{"formula": "ordered HfTa0.5Nb0.5N2", "sg": "Pmm2, orthorhombic", "xc": "rVV10", "volume per atom [Å^3/atom]": 11.5}
{"formula": "stannite-type CuZn2GaSe4", "xc": "r2SCAN", "computed lowest direct band-gap energy E_dir [eV]": 1.049}
{"formula": "MnCuSb", "sg": "F-43m", "case": "on the lattice of MnPtSb", "xc": "WC+SOC", "magnetic moment per atom [μ_B/atom]": 1.47}
{"formula": "defect chalcopyrite ZnIn2Te4", "xc": "PBEsol", "lowest Γ-point phonon frequency excluding acoustic modes (imaginary reported as negative) [cm^-1]": 49.34}
{"formula": "YSc2N3", "sg": "Immm", "xc": "WC", "computed band gap [eV]": 0.00}
{"formula": "Cs2Te", "sg": "Fdd2, orthorhombic", "xc": "LDA", "energy per atom referenced to the P63/mmc structure [meV atom⁻¹]": 63.11}
{"formula": "epsilon-InSe", "sg": "P-6m2, hexagonal", "case": "+3% (0001) biaxial strain", "xc": "LDA", "computed band gap [eV]": 0.00, "experiment": "unstrained InSe (P-6m2): band gap 1.31 eV (4 K, near-band-edge photoluminescence peak)"}
{"formula": "Sr3Ti2PbO9", "sg": "P4/mmm", "xc": "r2SCAN", "computed band gap [eV]": 0.86}